DFT results

| formula | symmetry | system | theory | remark | result | experiment |
|---|---|---|---|---|---|---|
| YAl₂Ge₂ | P-3m1 | - | r2SCAN+rVV10 | - | volume 20.5 Å³/atom | volume = 20.52 Å³/atom (diffraction) |
| Nb₂GaP | R-3m | - | PBEsol | without LO-TO splitting | highest Γ-point phonon frequency 421 cm^-1 | - |
| SnGeSi4 | P3m1 | at 2 GPa | HSE06 | - | calculated smallest direct gap 0.999 eV | - |
| MgHg2BeZn2S6 | Cm | - | SevenNet-0 (machine-learned potential) | - | enthalpy of formation -0.67 eV per atom | - |
| Sr₂HfS₄ | I4/mmm | - | PBEsol | - | hole conductivity effective mass (directional harmonic mean) 0.749 m0; polycrystalline shear modulus in the Voigt-Reuss-Hill approximation 32.05 GPa; VRH Young's modulus 82.80 GPa; c11 141.9 GPa; c12 23.26 GPa | - |
| ScInAl2N4 | P-4m2 | - | r2SCAN | - | a 3.281 Å; lattice parameter c 9.360 Å; volumetric mass density 4.446 g cm⁻³; average nearest-neighbor distance 1.971 Å; shortest bond length from In to its first coordination sphere 2.142 Å; distance from In to its farthest first-shell neighbor 2.142 Å | - |
| Mg₂CdZnSe₄ | P-4m2 | - | OFR2 | - | hole conductivity effective mass (directional harmonic mean) 0.405 m0 | - |
| SrMg₂InSn | Fmm2 | - | LDA | - | electronic DOS in a window of about ±0.4 eV centered on the Fermi energy 0.296 states/eV per atom | - |
| Ba4Si2SeS7 | P1 | - | PBEsol | - | enthalpy of formation -1.67 eV per atom | - |
| BaLaNO | R3m | - | HSE06 | - | a 3.795 Å; lattice parameter c 19.03 Å; volumetric mass density 6.426 g cm⁻³; average nearest-neighbor distance 2.602 Å; shortest bond length from O to its first coordination sphere 2.710 Å; distance from O to its farthest first-shell neighbor 2.724 Å | - |
| Y₂Co₂In | Immm | - | PET-OMat-S (machine-learned potential) | - | bulk modulus B0 85 GPa | - |
| GaAlP₂ | I-42d | - | GFN1-xTB (tight binding) | - | energy difference ΔE with respect to the P-4m2 phase -3.99 meV per atom | - |
| Sc₄Bi₃SbSe₄ | I4mm | - | PBEsol | - | speed of sound (longitudinal, polycrystalline) 3.786 km/s; transverse wave speed cT in a polycrystalline solid 2.205 km/s; θD from the mean sound velocity 251.9 K | - |
| VPd₂ | Immm | - | MEAM (force field) | - | lowest optical phonon frequency at Γ (imaginary shown as negative) 136.7 cm^-1 | - |
| Ta₄W | R-3m | -4.5% [11-20] uniaxial strain | AM05 | - | electronic DOS in a window of about ±0.2 eV centered on the Fermi energy 1.049 states/eV per atom | - |
| HfAgGa | P-6m2 | - | HSE06 | without LO-TO splitting | highest Γ-point phonon frequency 215 cm^-1 | - |
| LuSbO₄ | P2/c | - | r2SCAN | - | enthalpy of formation -2.64 eV per atom | - |
| Bi2O2Se | I4/mmm | +1.5% shear strain between [001] and [110] | PBE0 | without LO-TO splitting | highest Γ-point phonon frequency 439 cm^-1 | - |
| In₃GaPSb₃ | Pm | - | SOGGA | - | θD from the mean sound velocity 212.9 K | - |
| Ga₂NP | R3m | -1% [1-100] uniaxial strain | PBEsol | - | volume 15.5 Å³/atom | - |
| W₃Ge | Pm-3n | - | HSE06 | - | volume 15.2 Å³/atom | - |
| Na₂SrI₄ | C2/m | - | PBEsol | doubtful | CBM effective mass 0.60 m0 | - |
| scheelite-type ZrSiO₄ | - | - | r2SCAN | without LO-TO splitting | highest Γ-point phonon frequency 890 cm^-1 | highest zone-centre phonon = 887 cm⁻¹ (298 K, Raman) |
| CuGa₃Bi₂Se₂ | P-4m2 | - | PET-OMat-S (machine-learned potential) | without LO-TO splitting | highest Γ-point phonon frequency 202 cm^-1 | - |